DFT results

Au<sub>3</sub>Cu (No. 166) by DFT (r2SCAN) => volume 16.2 Å³/atom [measured: Au3Cu (Pm-3m): volume = 15.76 Å³/atom (diffraction)]
ordered Tl<sub>2</sub>S<sub>0.5</sub>Te<sub>0.5</sub> (No. 2) by DFT-PBEsol => volume 31.5 Å³/atom
Mn<sub>3</sub>ReO<sub>6</sub> (No. 14) by DFT-PBEsol (remark: not the ground state; doubtful) => volume 9.9 Å³/atom
Ta<sub>5</sub>Nb<sub>3</sub>Co (No. 44) by DFT (r2SCAN) => volume 17.1 Å³/atom
CaPdNiP<sub>2</sub> (No. 119) by DFT (r2SCAN) => volume 15.4 Å³/atom
Bi<sub>4</sub>Sb<sub>2</sub>Se<sub>4</sub>Te<sub>5</sub> (No. 8) by rVV10 => volume 32.9 Å³/atom
Ba<sub>2</sub>TiSnO<sub>6</sub> (No. 225) by AM05+U => volume 13.4 Å³/atom
WTe2 (Pmn21) by r2SCAN+D3(BJ) => volume 26.1 Å³/atom
BiIn<sub>3</sub>S<sub>6</sub> (No. 11) by PET-OMAD-S (machine-learned potential) => volume 22.9 Å³/atom
BaSrMgZnN (Pmmm) by PET-OMat-S (machine-learned potential) => volume 26.5 Å³/atom
PtAgO<sub>2</sub> (No. 10) by MACE-MPA-0 (machine-learned potential) => volume 14.2 Å³/atom
Nb<sub>3</sub>B<sub>2</sub> (No. 127) by HISS => volume 12.5 Å³/atom
NaCl-type uranium monoantimonide by PET-OMat-S (machine-learned potential) => volume 30.1 Å³/atom [measured: volume = 29.66 Å³/atom (diffraction)]
MgZnGeO<sub>4</sub> (No. 8) by WC => volume 12.0 Å³/atom
KFeGaH<sub>6</sub> (No. 5) by DFT (r2SCAN) => volume 10.4 Å³/atom
Ni<sub>5</sub>SnSe<sub>2</sub> (No. 139) by r2SCAN+rVV10 => volume 15.1 Å³/atom
MgPb<sub>2</sub>S<sub>2</sub>Se (No. 156) by DFT (r2SCAN) => volume 24.6 Å³/atom
ordered LaAs<sub>0.5</sub>Sb<sub>0.25</sub>P<sub>0.25</sub> (No. 123) by DFT-PBEsol => volume 29.4 Å³/atom
CsRu<sub>2</sub>P<sub>2</sub> (No. 139) by DFT-PBEsol => volume 22.1 Å³/atom
Ta<sub>3</sub>HfO<sub>8</sub> (No. 47) by DFT (r2SCAN) => volume 12.0 Å³/atom
Mg<sub>2</sub>NiSO<sub>3</sub> (No. 38) by DFT-PBEsol => volume 11.0 Å³/atom
LaYAgZn (F-43m) by MACE-MPA-0 (machine-learned potential) => volume 25.7 Å³/atom
inverse perovskite Ba3PbO (Pm-3m) by WC => volume 32.1 Å³/atom [measured: volume = 32.54 Å³/atom (diffraction)]
ordered Ga<sub>2</sub>P<sub>0.5</sub>Sb<sub>0.5</sub>Bi (No. 111) by DFT-PBEsol => volume 27.6 Å³/atom
elemental silver by DFT-PBEsol => volume 16.7 Å³/atom [measured: volume = 16.87 Å³/atom (diffraction)]
Li<sub>2</sub>NbVS<sub>4</sub> (No. 38) by DFT (r2SCAN) => volume 15.1 Å³/atom
Ti4Co3IrGe4 (Pm) by DFT-PBEsol => volume 13.8 Å³/atom
TiV2Ge2 (P4/mbm) by PET-OMat-S (machine-learned potential) => volume 14.8 Å³/atom
HfSnPtSe<sub>6</sub> (No. 146) by r2SCAN+D3(BJ) => volume 24.8 Å³/atom
Zr<sub>2</sub>TaSi<sub>2</sub> (No. 127) by DFT (r2SCAN) => volume 17.6 Å³/atom
CoPtCu<sub>2</sub> (No. 139) by DFT-PBEsol => volume 12.3 Å³/atom
Pd<sub>2</sub>CoNi<sub>3</sub>Sn<sub>8</sub> (No. 1) by MACE-MPA-0 (machine-learned potential) => volume 19.2 Å³/atom